GGA-PBE gives La2ScInO6 [P21/c] a V/N of 14.1 Å³/atom.
PET-MAD-S 1.6 (machine-learned potential) gives Pt3Ru7 [Amm2, orthorhombic] a V/N of 14.0 Å³/atom.
GGA-PBEsol gives CdSnZn2O4 [Imm2] a V/N of 15.9 Å³/atom.
LDA gives GeBiSbTe4 [P2, monoclinic] ((001)-plane biaxial strain: -2.4%) a V/N of 31.1 Å³/atom.
PET-OMat-S (machine-learned potential) gives WNb3 [P4/mmm] (-0.8% biaxial strain in the (100) plane) a V/N of 17.6 Å³/atom.
EAM (force field) predicts that Pd2PtFe9 [P4/mmm, tetragonal] has a V/N of 12.4 Å³/atom.
GFN1-xTB (tight binding) predicts that titanium disulfide (TiS2) [P-3m1, trigonal] (remark: doubtful: it relaxed to a cell whose proportions differ from the given one's by over 8%) has a V/N of 17.3 Å³/atom. As measured, it has a volume of 19.14 Å³/atom (diffraction).
PET-MAD-S 1.6 (machine-learned potential) predicts that HfPbSb2S2 [P4mm, tetragonal] has a V/N of 24.6 Å³/atom.
PBE+D3(BJ) predicts that In8TeS3Se4 [P3m1, trigonal] has a V/N of 29.0 Å³/atom.
GGA-PBE predicts that MnLaP [P6_3/mmc, hexagonal] has a V/N of 20.7 Å³/atom.
GGA-PBEsol predicts that zinc germanium nitride (ZnGeN2) [P2_1/c, monoclinic] ((001)-plane biaxial strain: -0.75%) has a V/N of 11.9 Å³/atom. As measured, unstrained ZnGeN2 (Pna21) has a volume of 11.40 Å³/atom (diffraction).
r2SCAN+rVV10 predicts that Co2Mo2TiSi3 [Cmcm, orthorhombic] (at a pressure of 6 GPa) has a V/N of 12.6 Å³/atom.
PET-OMAD-S+D3(BJ) (machine-learned potential) gives rutile titanium dioxide [P4_2/mnm, tetragonal] a V/N of 10.2 Å³/atom. When it is measured, the volume is 10.40 Å³/atom (diffraction).
optB88-vdW predicts that alpha-SnO [P4/nmm] has a V/N of 19.2 Å³/atom. As measured, it has a volume of 17.46 Å³/atom (diffraction).
LDA gives demicheleite-(Br) (bismuth sulfobromide) [Pnma, orthorhombic] (uniaxial strain ε = +2.25% along [010]) a V/N of 25.9 Å³/atom. As measured, unstrained BiSBr (Pnma) has a volume of 26.00 Å³/atom (diffraction).
rev-vdW-DF2 gives Tl2ClI [Amm2, orthorhombic] a V/N of 35.5 Å³/atom.
CHGNet 0.3.0 (machine-learned potential) gives MnHfSr2O6 [P4/mmm, tetragonal] (remark: not the ground state) a V/N of 13.0 Å³/atom.
LDA predicts that Ca2PdO3 [Immm] has a V/N of 12.5 Å³/atom.
vdW-DF-cx predicts that WSTe [R3m, rhombohedral] (at a pressure of 1 GPa) has a V/N of 20.9 Å³/atom.
GGA-PBEsol predicts that AlGa4P5 [I-4, tetragonal] has a V/N of 20.2 Å³/atom.
PET-MAD-S 1.6+D3(BJ) (machine-learned potential) predicts that In3Ga2AlP6 [P3m1] has a V/N of 22.7 Å³/atom.
RPBE predicts that MnMgF4 [Cmmm, orthorhombic] (uniaxial strain ε = +3% along [010]) has a V/N of 13.2 Å³/atom.
PBE+D3(BJ) predicts that InGaN2 [P-4m2, tetragonal] has a V/N of 13.5 Å³/atom.
vdW-DF-cx predicts that AlGaAs2 [Cm, monoclinic] has a V/N of 23.6 Å³/atom.
GGA-PBE predicts that AlInPAs [P3m1, trigonal] (uniaxial strain ε = +1.5% along [11-20]) has a V/N of 25.1 Å³/atom.
GGA-PBE gives SnSi5C4Ge2 [P3m1, trigonal] a V/N of 14.9 Å³/atom.
WC predicts that rock-salt potassium bromide has a V/N of 35.6 Å³/atom. Experiment gives it a volume of 35.94 Å³/atom (diffraction).
GGA-PBEsol gives BaSrO2 [R-3m] (R-3m order) a V/N of 19.4 Å³/atom.
r²SCAN predicts that Ge2ZrSiO6 [Amm2, orthorhombic] has a V/N of 12.7 Å³/atom.
GGA-PBEsol gives PdCoPtMn [P4mm, tetragonal] (remark: not the ground state) a V/N of 13.5 Å³/atom.
GGA-PBE gives Sn3Ti5 [P6_3/mcm, hexagonal] ((0001)-plane biaxial strain: +1.2%) a V/N of 19.6 Å³/atom. Measurements on unstrained Sn3Ti5 (P63/mcm) find a volume of 19.13 Å³/atom (diffraction).
r²SCAN gives Zr4C3Si [P6_3/mmc, hexagonal] a V/N of 14.7 Å³/atom.